First-principles data

compound, symmetry, system, expt., method, remark, result
W2VN3, #174, -, -, LAK, -, average DOS within approximately ±0.2 eV of the Fermi level 0.614 states/eV per atom
Si2CGe, P3m1, at 12 GPa, -, GFN1-xTB (tight binding), -, average DOS within approximately ±0.2 eV of the Fermi level 0.223 states/eV per atom
SrHf5, #10, +0.75% uniaxial strain along [010], -, r2SCAN meta-GGA, -, average DOS within approximately ±0.2 eV of the Fermi level 1.142 states/eV per atom; strain energy per atom 0.421 meV/atom; tension-positive uniaxial stress 0.872 GPa
Ni3Fe, #166, +3% biaxial strain in the (0001) plane, "unstrained Ni3Fe (Pm-3m): ordered moment 2.75 μB (for Fe, neutron diffraction)", DFT (PBE), -, average DOS within approximately ±0.2 eV of the Fermi level 1.252 states/eV per atom; mean Fermi speed 2.596 10⁵ m/s; spin polarisation near the Fermi level -72.56 %; max. atomic spin moment ms 2.611 μ_B
In6Sn, #12, +0.75% biaxial strain in the (001) plane, -, SCAN, "doubtful: the k-mesh, or the interpolation on it, may be too coarse", average DOS within approximately ±0.2 eV of the Fermi level 0.418 states/eV per atom
Hf2Zr2C3N, #160, -, -, DFT-LDA, -, average DOS within approximately ±0.2 eV of the Fermi level 0.158 states/eV per atom
CoNiCu, #5, -, -, r2SCAN+rVV10, -, average DOS within approximately ±0.2 eV of the Fermi level 0.900 states/eV per atom; spin polarisation near the Fermi level -67.87 %; max. atomic spin moment ms 1.962 μ_B
HfWN2, P-6m2, "+4.5% biaxial strain in the (0001) plane, other dimensions held", -, LAK, -, average DOS within approximately ±0.2 eV of the Fermi level 0.239 states/eV per atom; mean Fermi speed 2.618 10⁵ m/s
B2 MgTl, -, -, -, DFT (PBE), -, "average DOS within approximately ±0.2 eV of the Fermi level 0.408 states/eV per atom; mean Fermi speed 12.26 10⁵ m/s; Drude ħω_p (rms average over x, y and z) 8.449 eV; orientationally averaged ρλ figure of merit 9.319 10⁻¹⁶ Ω m²"
NiCu2AuSn2, #107, -, -, LAK, -, average DOS within approximately ±0.2 eV of the Fermi level 0.302 states/eV per atom
TiBiRu2O6, #146, -, -, DFT (PBE), -, average DOS within approximately ±0.2 eV of the Fermi level 0.703 states/eV per atom
cuprostibite (Cu2Sb), -, -1.5% uniaxial strain along [110], -, AM05, -, average DOS within approximately ±0.2 eV of the Fermi level 0.283 states/eV per atom; strain energy per atom 1.183 meV/atom; tension-positive uniaxial stress -1.584 GPa
FeIn2TiO6, #187, -, -, DFT (PBEsol), -, average DOS within approximately ±0.2 eV of the Fermi level 0.293 states/eV per atom; spin polarisation near the Fermi level -33.78 %; max. atomic spin moment ms 3.788 μ_B
YScTe2, #166, -, -, DFT (PBE), -, average DOS within approximately ±0.2 eV of the Fermi level 0.668 states/eV per atom; mean Fermi speed 5.455 10⁵ m/s
MgLuIn3Al3, #115, on the lattice of MgLuIn3Ga3, -, DFT (PBEsol), -, average DOS within approximately ±0.2 eV of the Fermi level 0.431 states/eV per atom
NbWCo6, P-6m2, no spin, -, DFT (PBEsol), -, average DOS within approximately ±0.2 eV of the Fermi level 1.017 states/eV per atom
Mo, #194, -, -, DFT (PBE), -, average DOS within approximately ±0.2 eV of the Fermi level 1.350 states/eV per atom; mean Fermi speed 4.991 10⁵ m/s; total energy with respect to the face-centered cubic phase 13.94 meV/atom
NiAs2, #225, +1.5% uniaxial strain along [110], -, DFT (PBE), -, average DOS within approximately ±0.2 eV of the Fermi level 0.326 states/eV per atom; mean Fermi speed 5.414 10⁵ m/s; strain energy per atom 0.765 meV/atom; tension-positive uniaxial stress 1.024 GPa
Hf3Se2Te4, #156, on the lattice of Ti3Se2Te4, -, r2SCAN+rVV10, -, average DOS within approximately ±0.2 eV of the Fermi level 0.283 states/eV per atom
CaTl2Si2, P4mm, +1% biaxial strain in the (110) plane, -, r2SCAN+D3(BJ), doubtful, average DOS within approximately ±0.2 eV of the Fermi level 0.214 states/eV per atom
Sc2Ru3Cu3C2, #99, -, -, r2SCAN meta-GGA, -, average DOS within approximately ±0.2 eV of the Fermi level 0.376 states/eV per atom
WSiC2, #160, +0.75% uniaxial strain along [0001], -, DFT (PBEsol), -, average DOS within approximately ±0.2 eV of the Fermi level 0.398 states/eV per atom; mean Fermi speed 3.419 10⁵ m/s
Fe7Co, Im-3m, -, -, DFT (PBEsol), -, average DOS within approximately ±0.2 eV of the Fermi level 0.849 states/eV per atom; spin polarisation near the Fermi level 28.71 %; max. atomic spin moment ms 2.355 μ_B
cubic KCoF3, -, -, "ordered moment 3.33 μB (powder, for Co, neutron diffraction)", DFT (PBE), -, average DOS within approximately ±0.2 eV of the Fermi level 0.922 states/eV per atom; spin polarisation near the Fermi level -99.91 %; max. atomic spin moment ms 2.656 μ_B